| crystal | symmetry | case | theory | result | experiment |
|---|---|---|---|---|---|
| rhombohedral ZnIn2S4 | R3m | (0001) biaxial strain, ε = +1.5% | rVV10 | atomic volume 24.2 Å^3/atom | unstrained ZnIn2S4 (R3m): volume 22.65 Å³/atom (diffraction) |
| triclinic ordered In0.75Ga0.25TeI | P1 | - | rVV10 | mh* (harmonic average over directions) 0.323 m_e; G_VRH 7.73 GPa; Hill Young's modulus EH 20.23 GPa; highest zone-center phonon frequency of the computed cell 210.1 cm^-1; ΔH_mix relative to InTeI (C2/m) and GaTeI (C2/m) 3.869 meV/atom; Poisson's ratio (Hill) 0.309 | - |
| tetragonal Sr3MgAg2 | P4/mmm | - | r²SCAN+SOC | atomic volume 31.9 Å^3/atom | - |
| hexagonal NbTiGe | P-62m | - | MACE-MPA-0 (machine-learned potential) | elastic constant C44 122.6 GPa; Poisson's ratio (Hill) 0.277; aggregate compressional wave velocity VP 6.559 km/s; vt (polycrystal) 3.644 km/s; Debye temperature ΘD from the average sound velocity 476.9 K | - |